{"formula": "A-type lanthanum(III) oxide", "case": "ε_biax = -1.6% in the (0001) plane", "expt.": "unstrained La2O3 (P-3m1): highest zone-centre phonon 408 cm⁻¹ (single crystal, Raman spectroscopy)", "xc": "GGA-PBEsol", "remark": "without LO-TO splitting", "highest phonon wavenumber at q = 0 (without LO–TO splitting) [cm⁻¹]": 442}
{"formula": "SrAsNO2", "sg": "P4/mmm", "xc": "GGA-PBE", "electronic density of states near the Fermi level (within about 0.4 eV) [states/eV per atom]": 0.264}
{"formula": "PbTiO3", "sg": "P4mm", "case": "+3.6% biaxial strain in the (001) plane", "xc": "GGA-PBEsol", "strain energy Es [meV atom⁻¹]": 18.47, "average in-plane stress (σxx + σyy)/2 (tensile > 0) [GPa]": 7.192}
{"formula": "Pt8In2Se", "sg": "P4/mmm", "xc": "LDA", "formation energy from the elements [eV atom⁻¹]": -0.26}
{"formula": "Cd3SeTe2", "sg": "I-4m2", "case": "under uniaxial strain of -1.2% in the [100] direction", "xc": "r²SCAN", "calculated band-gap energy [eV]": 1.02}
{"formula": "SnCdO2", "sg": "P4mm", "xc": "PBE+D3(BJ)", "directional harmonic mean hole mass ⟨1/mh*⟩⁻¹ [m₀]": 0.727}
{"formula": "Fe4Ni", "sg": "Fmmm", "case": "-1.5% biaxial (001) strain at constant perpendicular cell length", "xc": "LDA", "electronic density of states near the Fermi level (within about 0.2 eV) [states/eV per atom]": 1.129, "spin polarization near EF [%]": 9.64, "maximum atom-resolved spin moment [μ_B]": 1.957, "strain energy Es [meV atom⁻¹]": 9.026, "average in-plane stress (σxx + σyy)/2 (tensile > 0) [GPa]": -9.485}
{"formula": "CoNiO2", "sg": "P2/m", "case": "-3% biaxial (010) strain at constant perpendicular cell length", "xc": "GGA-PBE", "maximum atom-resolved spin moment [μ_B]": 2.365, "average in-plane stress (σxx + σyy)/2 (tensile > 0) [GPa]": -15.29}
{"formula": "MnP-type PdSi", "sg": "Pnma", "xc": "GGA-PBE", "electronic density of states near the Fermi level (within about 0.2 eV) [states/eV per atom]": 0.289}
{"formula": "MoBiF", "sg": "P-6m2", "case": "lattice fixed to that of MoSbF", "xc": "r²SCAN", "magnetization M [μ_B/atom]": 0.36}
{"formula": "SnSSe", "sg": "Cc", "case": "-1.6% uniaxial strain along [010]", "xc": "LDA", "average electron effective mass [m₀]": 0.24}
{"formula": "KGaHg2", "sg": "F-43m", "case": "on the lattice of KIn2Ga", "xc": "LDA", "electronic density of states near the Fermi level (within about 0.2 eV) [states/eV per atom]": 0.445, "mean Fermi velocity ⟨vF⟩ [10⁵ m/s]": 8.533}